Calculated properties

We ran r2SCAN meta-GGA on Y2C in Cmcm, no. 63 and found that its V/N is 23.6 Å³/atom. In experiments on Y2C (R-3m), the volume is 22.71 Å³/atom (diffraction).
We ran r2SCAN meta-GGA on BaAu6Ge in R-3m, no. 166 and found that its elastic modulus c11 is 135 GPa, its elastic modulus c12 is 85.5 GPa, its elastic modulus c13 is 62.5 GPa, its elastic modulus c33 is 104 GPa, its elastic modulus c44 is 6.5 GPa and its elastic modulus c14 is 0.7 GPa.
We ran r2SCAN meta-GGA on AcSnH in Cmcm, no. 63 and found that its free-carrier plasma frequency is 2.44 eV, its Fermi velocity vF (rms) is 5.06 ×10⁵ m/s, its λ × ρ0 is 47.2 ×10⁻¹⁶ Ω m², its lowest free-carrier plasma energy is 1.54 eV, its largest principal plasma frequency is 3.31 eV and its ρλ product along the best axis is 28.8 ×10⁻¹⁶ Ω m².
We ran r²SCAN+rVV10 on C30H24Cl2CuN4O2 in P-1, no. 2 and found that its principal component of the electric field gradient at the copper site is -9.59 ×10²¹ V/m², its quadrupole asymmetry parameter for copper is 0.05, its Cu quadrupolar coupling constant CQ (absolute value) is 51.0 MHz, its highest Cu NQR frequency is 25.5 MHz, its principal component of the electric field gradient at the oxygen site is -13.9 ×10²¹ V/m² and its quadrupole asymmetry parameter for oxygen is 0.11.
When the Mössbauer hyperfine parameters of 119Sn in ZnInSnSe4 in Imma, no. 74 is calculated with r²SCAN+rVV10, the Sn isomer shift δ (vs. CaSnO3 or SnO2) is 2.71 mm/s, the quadrupolar splitting for Sn is -0.08 mm/s, the principal component of the electric field gradient at the tin site is 0.95 ×10²¹ V/m² and the quadrupole asymmetry parameter for tin is 0.44.
We ran r2SCAN meta-GGA on Rb3TlCr2O8 in P-3m1, no. 164 and found that its conduction-band effective mass parallel to the ab plane is 4.3 m₀ and its effective electron mass in the c direction is 6.8 m₀.
We ran HSE06 hybrid DFT on La2Ta2O5Se2 in I4/mmm and found that its calculated band gap Eg is 0.00 eV.
We ran r²SCAN+rVV10 shifted to the HSE06 gap on Tl2CaMgCl6 in C2/m, no. 12 and found that its 589 nm index of refraction with vibration direction approximately normal to (100) is 1.91, its refractive index at 589 nm for light polarized along b is 1.91 and its refractive index at 4° from [001] at a wavelength of 589 nm is 1.93.